Sr5Sb2OTe (P4/mmm, tetragonal) was studied in DFT-HSE06, where its V/N equals 32.5 A^3/atom.
rock-salt InSb (Fm-3m, cubic) was studied in DFT-PBEsol, where its V/N equals 27.5 A^3/atom. As measured, InSb (F-43m) has a volume of 33.85 Å³/atom (diffraction).
SrCaAu2Ga2 (P-3m1, trigonal) (+0.75% uniaxial strain along [1-100]) was studied in DFT-r2SCAN, where its V/N equals 23.2 A^3/atom.
Within DFT-r2SCAN, Ba2TiMnSe6 (P-3m1, trigonal) (+2.25% biaxial strain in the (0001) plane, other dimensions held) (remark: not the ground state) is found to have a density of states within about 0.2 eV of the Fermi energy of 0.183 states/eV per atom, a spin polarization near the Fermi level of 41.11 %, a maximum atom-resolved spin moment of 3.311 μ_B, an E(ε) − E(0) of 7.663 meV atom⁻¹ and an average in-plane stress (tensile positive) of 1.988 GPa.
Within DFT-r2SCAN, RbBa2TaO5 (Immm, orthorhombic) (on the lattice of RbSr2TaO5) is found to have an average nearest-neighbor distance of 2.197 Å and an average nearest-neighbor distance at the 7-coordinate Ba site of 2.623 Å.
Y2NbVO8 (I-4m2, tetragonal) was studied in HSE06+BSE, where its exciton binding energy (lowest direct state) equals 1.587 eV, its EX (lowest bright state) equals 3.751 eV and its n(589 nm) with excitonic effects equals 2.074.
Pb3Zn2S5 (R-3m) was studied in LDA (VWN) (remark: doubtful: the gap is so narrow that the bands may be crossed or inverted), where its calculated lowest direct bandgap equals 0.571 eV.
Within DFT-HSE06, Ti2ZnAl3 (R-3m, rhombohedral) is found to have a calculated Eg of 0.00 eV.
Within r2SCAN+SOC, AgMn2InTe4 (I-42m, tetragonal) is found to have a magnetic moment of 0.00 μB per atom.
Within HSE06+D3(BJ), PtSSe (P-3m1, trigonal) (remark: doubtful: it relaxed to a cell whose proportions differ from the given one's by over 8%) is found to have an E_f of -0.49 eV/atom.
Zr3NbCN3 (Amm2, orthorhombic) was studied in PBEsol+DMFT, where its highest long-lived on-site d-electron moment in the paramagnetic (PM) phase equals 0.120 μ_B, its max. d-shell μ_inst equals 1.624 μ_B and its quasiparticle mass enhancement 1/Z equals 1.053.
Cu2HgZrSe2Te2 (Fmm2, orthorhombic) was studied in DFT-HSE06, where its calculated lowest direct bandgap equals 1.067 eV.